DFT results

monoclinic lead selenite [P21/m], +1.6% biaxial strain in the (001) plane by rVV10 → lattice constant a 4.606 Å, lattice constant b 5.701 Å, lattice constant c 6.645 Å, density 6.660 g/cm³, mean distance to the nearest neighbour 1.906 Å, shortest distance from Se to its first shell of neighbours 1.728 Å [observed: PbSeO3 (P21/m): a = 4.544, b = 5.514, c = 6.634 Å (single crystal, single-crystal X-ray diffraction, on the paper's own axes); unstrained PbSeO3 (monoclinic, P21/m): density = 7 g/cm³ (298 K)]
orthorhombic PdNi3GeSi [Pmma], at 1.5 GPa by GGA-PBE → volume 12.5 Å³/atom
10H-ZnS [P63mc], +0.8% biaxial strain in the (10-10) plane by GGA-PBEsol → energy relative to the unstrained cell 0.868 meV/atom, mean in-plane stress, positive in tension 1.054 GPa
orthorhombic HZO [Cmmm] by GGA-PBEsol → formation energy -3.56 eV/atom